Simulation summary

## AuCu3-type Al₃Pu
HSE12s results
remark: not the ground state
calculated band gap: 0.00 eV

## In7GaSe4S4 (P3m1), +0.75% uniaxial strain along [0001]
HSE06+D3 results
lattice constant a: 3.909 Å
lattice constant c: 33.99 Å
density: 4.863 g/cm³
mean distance to the nearest neighbour: 2.558 Å
shortest distance from In to its first shell of neighbours: 2.524 Å
longest distance from In to its first shell of neighbours: 2.797 Å

## Sn₄VTe₁₀ (P3̄m1, #164), -3% uniaxial strain along [11-20]
HSE06+D3(BJ) results
net moment: 0.12 μB/atom

## InF (Fm-3m)
SCAN results
calculated smallest direct gap: 1.136 eV

## SrO (Pm3̄m, #221)
r2SCAN results
mean electron mass: 0.51 m_e
expt.: SrO (Fm-3m): electron mass 0.77 m_e (polaron, Hall mobility)

## ordered Al₀.₅Ga₀.₅ (R3̄m, #166), -0.5% biaxial strain in the (0001) plane
MACE-MPA-0 (machine-learned potential) results
energy relative to the unstrained cell: 0.232 meV/atom
mean in-plane stress, positive in tension: -0.440 GPa

## Pd₅Mn (Amm2, #38)
PBEsol results
volume: 14.5 Å³/atom

## C6H4BClF3PO2 (C2/c)
r2SCAN+D3(BJ) results
remark: doubtful
hole mass (harmonic mean over directions): 6.752 m_e

## ordered Mo₀.₂₅W₀.₇₅Te₂ (Imm2, #44), -1% biaxial strain in the (010) plane
r2SCAN+rVV10 results
lattice constant a: 3.511 Å
lattice constant b: 28.60 Å
lattice constant c: 6.081 Å
density: 9.074 g/cm³
mean distance to the nearest neighbour: 2.719 Å
shortest distance from W to its first shell of neighbours: 2.718 Å

## Lu₃Si₇ (Cmmm, #65)
HSE06 results
energy of formation: -0.37 eV/atom

## Zr₂Ti₂O (P4/mmm, #123)
OFR2 results
calculated band gap: 0.00 eV

## B4P3As (R3m)
r2SCAN results
density: 3.602 g/cm³
mean distance to the nearest neighbour: 1.970 Å
lattice constant a: 3.252 Å
lattice constant c: 31.87 Å
mean distance from the B site to its 4 nearest neighbours: 1.992 Å

## SrRu2Ga5 (Immm)
TASK results
density of states within about 0.2 eV of the Fermi level: 0.433 states/eV per atom

## CuPtNi2Al2 (Amm2), +0.8% uniaxial strain along [001]
r2SCAN+rVV10 results
density of states within about 0.2 eV of the Fermi level: 0.409 states/eV per atom
energy relative to the unstrained cell: 0.359 meV/atom
uniaxial stress, positive in tension: 1.102 GPa

## AlCd₂O₄ (I4/mmm, #139)
PBEsol results
energy of formation: -1.51 eV/atom

## Cd2Al2Te4Se (P-3m1)
PET-OMat-S+D3(BJ) (machine-learned potential) results
energy of formation: -0.34 eV/atom

## In₃Au₃Ni₃Pd (P3m1, #156)
PET-OMat-S (machine-learned potential) results
bulk modulus: 111 GPa

## AlLuH₆ (R3̄m, #166), at 4 GPa
optPBE-vdW results
mean electron mass: 0.29 m_e

## ZrS₃ (P2₁/m, #11), -0.75% uniaxial strain along [001]
HSE06+D3 results
remark: doubtful
hole mass (harmonic mean over directions): 0.777 m_e
expt.: unstrained ZrS3 (P21/m): hole mass 0.87 m_e (along b, nano-ARPES)

## γ''-Ni₃Nb
r2SCAN results
lattice constant a: 3.605 Å
lattice constant c: 7.418 Å
density: 9.266 g/cm³
mean distance to the nearest neighbour: 2.549 Å
shortest distance from Ni to its first shell of neighbours: 2.549 Å
longest distance from Ni to its first shell of neighbours: 2.586 Å
expt.: a = 3.62, c = 7.41 Å (D022)

## cubic double perovskite NbInPb₂O₆
MS0 results
volume: 13.9 Å³/atom

## Ag₂PdSe (Cmcm, #63)
LDA results
density of states within about 0.2 eV of the Fermi level: 0.135 states/eV per atom

## Cr₂AlNaO₈ (C2/m, #12)
SevenNet-l3i5 (machine-learned potential) results
bulk modulus: 37 GPa

## Hg₅CdS₅Se (P3m1, #156)
HSE06 results
calculated smallest direct gap: 0.384 eV
hole mass (harmonic mean over directions): 0.185 m_e